Within LDA, Pb$_3$SnCl$_4$I$_4$ in P1 is found to have an average volume per atom of 33 A^3/atom.

Within LDA, CuAsSe in Pnma is found to have an average volume per atom of 21 A^3/atom. In experiments on CuAsSe (Pbcn), the volume is 21.29 Å³/atom (diffraction).

Within HSE12s, BeMgGe$_2$As$_4$ in I$\bar{4}$ (cell parameters taken from MgBeSn$_2$As$_4$) is found to have a calculated minimum direct energy gap of 0.991 eV.

Within r2SCAN+D4, LuLa$_3$S$_4$F$_4$ in Imm2 (remark: doubtful: it includes the strain energy of another functional's geometry) is found to have an excess enthalpy over a mechanical mixture of P63/mmc LaSF and P63/mmc LuSF of 23.38 meV/atom.

Within LDA, Ni$_5$Mo in Cmmm is found to have a density of states N(E) averaged over approximately E$_F$ ± 0.2 eV of 0.857 states/eV per atom.

PbGa$_2$Br$_6$ in R3 was studied in HSE06+D3, where its calculated minimum direct energy gap equals 3.426 eV.

CaMgS$_2$ in R$\bar{3}$m was studied in PET-OMat-S (machine-learned potential), where its isotropic average of the lattice thermal conductivity tensor at room temperature equals 8.428 W m⁻¹ K⁻¹, its lattice contribution to the thermal conductivity normal to the c axis at room temperature equals 7.931 W m⁻¹ K⁻¹, its κ$_{ph}$ ∥ c at room temperature equals 9.424 W m⁻¹ K⁻¹ and its isotropic average of the lattice thermal conductivity tensor at room temperature in the absence of isotopic disorder equals 8.724 W m⁻¹ K⁻¹.

Within PBEsol, nickel(II) oxide in R$\bar{3}$m (under uniaxial strain of -3% in the [1$\bar{1}$00] direction) is found to have a calculated bandgap of 0.7 eV. Experimentally, unstrained NiO (R-3m) has a band gap of 3.5 eV (4 K, optical reflectivity).

Within HSE12, SnNi$_4$Lu in Cmmm is found to have a density of states N(E) averaged over approximately E$_F$ ± 0.2 eV of 0.424 states/eV per atom.

BiLaNa$_2$TeS$_3$ in Pm (under uniaxial strain of +1% in the [001] direction) was studied in LDA, where its average volume per atom equals 26 A^3/atom.

Al$_2$Ge$_2$O$_7$ in C2/m was studied in r²SCAN, where its m$_e$* equals 0.36 m_e.

Within HSE06, Sr$_2$BN$_2$H in R$\bar{3}$m is found to have an average volume per atom of 19 A^3/atom.

t-selenium (under uniaxial strain of +3% in the [0001] direction) was studied in rev-vdW-DF2, where its average volume per atom equals 26 A^3/atom. When unstrained Se (P3221) is measured, the volume is 27.10 Å³/atom (diffraction).

Within r²SCAN, magnesium chromate in Cmcm (remark: without LO-TO splitting) is found to have a highest-frequency Γ mode without LO–TO splitting of 1034 1/cm.

Al$_3$IrWTi in Amm2 was studied in r2SCAN+SOC (remark: doubtful: it includes the strain energy of another functional's geometry), where its formation energy per atom equals -0.5 eV atom⁻¹.

Within mBJ, zirconium dioxide in P4$_2$/nmc (+2% isotropic strain within the (100) plane) is found to have a calculated minimum direct energy gap of 4.977 eV. In the lab, ZrO2 (tetragonal, P42/nmc) shows a smallest direct gap of 5.87 eV (film, nanostructure, 5 nm layers in Al2O3 nanolaminate, Al2O3 absorption subtracted, optical transmission and reflection).

Within r2SCAN+D3(BJ), Cd$_2$ZnS$_3$ in Cmc2$_1$ (remark: without LO-TO splitting) is found to have a highest-frequency Γ mode without LO–TO splitting of 323 1/cm.

Ni$_2$EuSi$_2$ in I4/mmm was studied in LDA+U, where its density of states N(E) averaged over approximately E$_F$ ± 0.4 eV equals 0.726 states/eV per atom and its largest atomic spin magnetic moment equals 6.656 μ_B.

Within SCAN, MgLaSn2 in P4/mmm is found to have an average volume per atom of 27 A^3/atom.

Within HSEsol+SOC, BaAsF in Cmcm ((001)-plane biaxial strain: +2%, cell clamped out of plane) is found to have a calculated bandgap of 0.0 eV.

Sc2HfSe4 in Cmmm was studied in r²SCAN, where its average volume per atom equals 22 A^3/atom.

Within rev-vdW-DF2, PdF4 in Fdd2 is found to have a calculated minimum direct energy gap of 0.785 eV.

Within PET-OMat-S (machine-learned potential), ScRhCuSi2 in I-4m2 is found to have a lowest zone-centre optic mode frequency (negative when imaginary) of 129.1 1/cm.

Within PBEsol, AuAgNb$_{10}$ in C2/m is found to have a Debye temperature from elastic constants of 309.5 K.